Simulation summary

Ca2VO4 (I41/acd) by r2SCAN+U => density 3.90 g/cm³
F₄MnNa (C2/m) by r²SCAN => volume 12.9 Å³ per atom; vs lab value: F4MnNa (P21/c): volume 12.81 Å³/atom (diffraction)